According to r²SCAN, cubic CsMoF₃ (space group Pm3̄m, no. 221) has a net magnetic moment of 0.80 μB per atom. At the GGA-PBEsol level, monoclinic VTaTe₄ (space group P2/m, no. 10) (cell parameters taken from VPtTe₄) shows a net magnetic moment of 0.32 μB per atom. According to GGA-PBEsol, stannite copper manganese tin sulfide (space group I4̄2m, no. 121) has a net magnetic moment of 0.61 μB per atom. As measured, Cu2MnSnS4 (I-42m) has a saturation moment per atom of 0.5875 μB (in a saturating field, 1.4 K, vibrating-sample magnetometry). At the LDA+U level, tetragonal In₂FeF₄ (space group I4/mmm, no. 139) shows a net magnetic moment of 0.57 μB per atom. At the r²SCAN level, CuZn3O4 (space group C2/m) (-1.5% biaxial strain in the (001) plane, other dimensions held) shows a net magnetic moment of 0.12 μB per atom. According to GGA-PBEsol, monoclinic Nb₂MoVO₈ (space group Pm, no. 6) (+2% uniaxial strain parallel to [100]) has a net magnetic moment of 0.14 μB per atom. At the GGA-PBEsol level, MnSiN2 (space group Cm) (-4.5% uniaxial strain along [001]) shows a net magnetic moment of 0.00 μB per atom. At the r²SCAN level, monoclinic SrLu₂Mn₂O₇ (space group C2/m, no. 12) shows a net magnetic moment of 0.67 μB per atom. At the GGA-PBEsol level, cubic Sr₂CrPbO₆ (space group Fm3̄m, no. 225) shows a net magnetic moment of 0.20 μB per atom. According to GGA-PBE, trigonal CoAgCu (space group P3m1, no. 156) (remark: not the ground state) has a net magnetic moment of 0.52 μB per atom. At the GGA-PBEsol level, cubic Ir (iridium) (space group Im3̄m, no. 229) shows a net magnetic moment of 0.36 μB per atom. At the GGA-PBE level, tetragonal LaMn₂Ge₂ (space group I4/mmm, no. 139) (shear strain of +3.38% between the [001] and [100] directions) shows a net magnetic moment of 0.80 μB per atom. When unstrained LaMn2Ge2 (I4/mmm) is measured, the saturation moment per atom is 0.624 μB (single crystal, 10 K, SQUID magnetometry). According to GGA-PBEsol, orthorhombic LuVCd (space group Fmm2, no. 42) has a net magnetic moment of 0.00 μB per atom. According to GGA-PBE, L12 NiPt₃ (space group Pm3̄m, no. 221) has a net magnetic moment of 0.00 μB per atom. According to optB88-vdW, trigonal HfTiVTe₆ (space group P3m1, no. 156) has a net magnetic moment of 0.13 μB per atom. According to r2SCAN+rVV10, orthorhombic TaVO₄ (space group Cmmm, no. 65) (cell parameters taken from TaNbO₄) has a net magnetic moment of 0.33 μB per atom. At the PBE+U level, Gd3Mn4Co7B4 (space group Cmmm) shows a net magnetic moment of 0.44 μB per atom. According to r²SCAN, cubic Sr₄TiCr₆O₁₆ (space group I4̄3m, no. 217) has a net magnetic moment of 0.59 μB per atom. According to WC, Ni (space group Im-3m) has a net magnetic moment of 0.54 μB per atom. Experimentally, Ni (bcc, Im-3m) has a saturation moment per atom of 0.52 μB (film, grown on GaAs(100), thickness up to 3.5 nm). At the GGA-PBEsol level, cubic KLaFeBiO₆ (space group F4̄3m, no. 216) shows a net magnetic moment of 0.29 μB per atom. At the r²SCAN level, tetragonal LuMn₂AlAs (space group I4mm, no. 107) shows a net magnetic moment of 0.95 μB per atom. According to GGA-PBE, RuCoNi2 (space group F-43m) (remark: doubtful) has a net magnetic moment of 1.13 μB per atom. At the LAK level, VNI (space group Cmmm) (at 6 GPa) shows a net magnetic moment of 0.33 μB per atom. According to r²SCAN, hexagonal LaFe₃Sn₂ (space group P6/mmm, no. 191) (+1.6% (0001) biaxial strain) has a net magnetic moment of 1.17 μB per atom. According to GGA-PBE, NbVO4 (space group Cmmm) (remark: not the ground state) has a net magnetic moment of 0.00 μB per atom. According to GGA-PBEsol, tetragonal Ba₂FeNbO₆ (BFN) (space group P4/mmm, no. 123) (+1% uniaxial strain parallel to [100]) (remark: not the ground state) has a net magnetic moment of 0.39 μB per atom. According to GGA-PBEsol, trigonal NiIrCo (space group P3m1, no. 156) (remark: doubtful) has a net magnetic moment of 0.00 μB per atom. At the HSE level, monoclinic CuCrO₂ (copper(I) chromite) (space group C2/m, no. 12) (+0.5% (001) biaxial strain) shows a net magnetic moment of 0.00 μB per atom. According to DFT-LDA, CuFeSeTe (space group Pmm2) (on the lattice of MnFeSeTe) has a net magnetic moment of 0.62 μB per atom. According to r²SCAN, orthorhombic Ba₂CuNi₂O₅ (space group Cmmm, no. 65) has a net magnetic moment of 0.00 μB per atom. According to GGA-PBEsol, orthorhombic Cd₃MnSe₄ (space group Pmm2, no. 25) has a net magnetic moment of 0.00 μB per atom. At the BLYP level, Pd2Co2GeSi (space group P-6m2) (remark: not the ground state; doubtful) shows a net magnetic moment of 0.25 μB per atom.